Simulation summary

According to optB88-vdW, AlZn2 in C2/m (at the lattice parameters of Au2Al) has a calculated band gap of 0.00 eV. At the rev-vdW-DF2 level, Ba3Sb2 in P-3m1 (at the lattice parameters of Ba3Bi2) shows a calculated band gap of 0.31 eV. According to GW (G0W0@PBE), ordered In0.8Al0.2P0.2As0.8 in Imm2 (pressurized to 3 GPa) has a calculated band gap of 1.07 eV. According to DD-RSH-CAM, GeS2 in P42/nmc has a calculated band gap of 2.77 eV. Measurements on GeS2 (phase not stated) find a band gap of 3.4 eV. According to M06, Al2GaAs2P in I-4m2 has a calculated band gap of 2.83 eV. At the HSE06 level, ordered In0.5Al0.5P0.75As0.25 in R3m (under uniaxial strain of +1% in the [0001] direction) shows a calculated band gap of 1.56 eV. At the mBJ level, SrB2Se4 in Cccm shows a calculated band gap of 2.49 eV. At the r2SCAN level, CoRuY4 in I422 shows a calculated band gap of 0.00 eV. According to revPBE0, SrSbNO2 in Ima2 has a calculated band gap of 1.61 eV. According to MS0, Cu3PS4 in I-42m has a calculated band gap of 1.56 eV. According to r2SCAN, CuSO4 in I-4 (at the lattice parameters of AgSO4) (remark: doubtful: the cells may be in different spin or electronic states, so their differences needn't come from the stated change) has a calculated band gap of 1.35 eV. According to HSE03, Hf2N2S in Immm (at the lattice parameters of Hf2N2Se) has a calculated band gap of 2.99 eV. At the HSE06 level, Al4GeO8 in C2/m (+1% uniaxial strain along [100]) shows a calculated band gap of 5.94 eV. According to r2SCAN, monoclinic NbAlO4 (under biaxial strain of +2% in the (001) plane) has a calculated band gap of 3.99 eV. At the PBEsol+DMFT level, CoNi5 in P4/mmm (-0.8% uniaxial strain along [110]) shows a calculated band gap of 0.00 eV. According to HSE06, Ba4N2HI in R-3m (under uniaxial strain of +2.25% in the [0001] direction) has a calculated band gap of 2.07 eV. According to LDA, NaClF in I4/mmm has a calculated band gap of 1.56 eV. At the HSE06 level, SnAlV6 in Amm2 shows a calculated band gap of 0.00 eV. According to LDA, NiBaO3 in P63mc (remark: doubtful) has a calculated band gap of 0.89 eV. According to vdW-DF3-opt2, GaAlSb2 in R3m has a calculated band gap of 0.16 eV. According to r2SCAN, In7As4Sb3 in R3m has a calculated band gap of 0.00 eV. According to M11, cubic MgO2 (under biaxial strain of -3% in the (001) plane, other dimensions fixed) has a calculated band gap of 12.40 eV. Experiment gives MgO2 (Pa-3) an optical gap of 4.41 eV (nanostructure, UV-Vis absorption). According to r2SCAN, GaV2ZrN in Cmcm has a calculated band gap of 0.00 eV. According to HSE06, MgCu4Zn in F-43m has a calculated band gap of 0.00 eV.